## L12 PdCu3 (Pm-3m, #221)
vdW-DF2 results
enthalpy of formation: -0.10 eV atom⁻¹

## cubic MgO (Fm-3m, #225)
RPBE results
a-axis lattice constant: 4.299 Å
lab value: a = 4.2 Å (rock salt, powder XRD)

## Ba9SrTi10O30 (P4)
DFT (PBE) results
cell volume per atom: 13.2 Å3/atom

## Tl2Ba2CaCu2O8 (I4/mmm)
r²SCANh results
remark: in its own antiferromagnetic order
net spin moment: 0.00 μB per atom

## orthorhombic BiO(IO3) (Pca21, #29), on the r2SCAN+rVV10 structure
G0W0 and the Bethe-Salpeter equation, for the lowest exciton, which may be dark or indirect results
remark: estimated for the indirect exciton, with the direct one at 3.88 eV
calculated opt. band gap: 3.66 eV
lab value: optical gap = 3.2 eV (powder, indirect, hydrothermal 24 h, 30 nm crystallites, diffuse reflectance Tauc plot)

## monoclinic LiN3 (C2/m, #12)
r²SCAN+rVV10, Reuss's bound, as under hydrostatic pressure results
bulk elastic modulus: 39 GPa
lab value: bulk modulus = 19.1 GPa (equation of state)

## α-Sb2Te3
PBE0 results
calculated lowest direct bandgap: 1.25 eV

## rock-salt BaSe (Fm-3m, #225)
r²SCAN+rVV10 results
enthalpy of formation: -2.40 eV atom⁻¹
lab value: formation enthalpy = -378.7 kJ/mol (single crystal, 298.15 K, re-evaluated early data, solution calorimetry)

## CsLu7S11 (Cmce), on the r2SCAN+rVV10 structure
B3LYP results
calculated lowest direct bandgap: 3.29 eV

## siderite (FeCO3) (R-3c, #167)
rev-vdW-DF2 results
a-axis lattice constant: 4.689 Å
cell parameter along the c axis: 15.131 Å
lab value: a = 4.68, c = 15.26 Å (siderite)

## orthorhombic KIn(TeO3)2 (Pnma, #62)
rVV10 results
calculated electronic band gap: 2.76 eV

## orthorhombic Pb3(B3O7)(NO3) (Pnma, #62)
BLYP results
remark: it relaxed far from the starting structure
a-axis lattice constant: 10.908 Å
lattice constant b: 8.352 Å
cell parameter along the c axis: 11.493 Å
lab value: a = 10.348, b = 7.891, c = 11.212 Å (293 K, diffraction, on the paper's own axes)

## monoclinic SrHI3O9 (P21/c, #14)
optB86b-vdW results
a-axis lattice constant: 7.041 Å
lattice constant b: 15.920 Å
cell parameter along the c axis: 7.312 Å
angle between the a and c axes: 93.48 °

## RbCuZrSe3 (Cmcm)
MS2 results
enthalpy of formation: -1.19 eV atom⁻¹

## tetragonal SrC2 (I4/mmm, #139)
vdW-DF2 results
enthalpy of formation: -0.34 eV atom⁻¹
lab value: formation enthalpy = -18 kcal/mol (298 K)

## BaSm2Ti4O12 (Pm)
hybrid DFT (HSE06) results
a-axis lattice constant: 12.142 Å
lattice constant b: 7.599 Å
cell parameter along the c axis: 22.499 Å
angle between the a and c axes: 90.40 °

## PbVO3Cl (Pnma)
DFT (r2SCAN) results
energy of cohesion: 4.97 eV atom⁻¹

## dolomite (CaMg(CO3)2)
vdW-DF2 results
cell volume per atom: 11.2 Å3/atom
lab value: volume = 10.71 Å³/atom (diffraction)

## hexagonal Bi2Ge3O9 (P63/m, #176)
DFT (LDA) results
a-axis lattice constant: 6.845 Å
cell parameter along the c axis: 9.823 Å
lab value: a = 7.006, c = 9.786 Å (diffraction)

## hexagonal ZrIrSn (P-62c, #190)
DFT (PBEsol) results
a-axis lattice constant: 7.316 Å
cell parameter along the c axis: 7.299 Å
lab value: a = 7.321, c = 7.322 Å (single crystal, single-crystal X-ray diffraction)

## Cs3Cu2I5 (Pnma)
vdW-DF2 results
cell volume per atom: 46.5 Å3/atom
lab value: volume = 42.61 Å³/atom (diffraction)

## ottemannite Sn2S3
DFT (PBE) results
enthalpy of formation: -0.41 eV atom⁻¹
lab value: formation enthalpy = -263.59 kJ/mol (298 K)

## 1T-TiSe2 (P-3m1, #164)
rVV10 results
remark: without LO-TO splitting
highest phonon wavenumber at q = 0 (without LO–TO splitting): 279 cm-1

## monoclinic Sm2Mn3Sb4S12 (C2/m, #12)
rev-vdW-DF2 results
remark: 4f moments left out
m_spin(Mn): 4.01 μ_B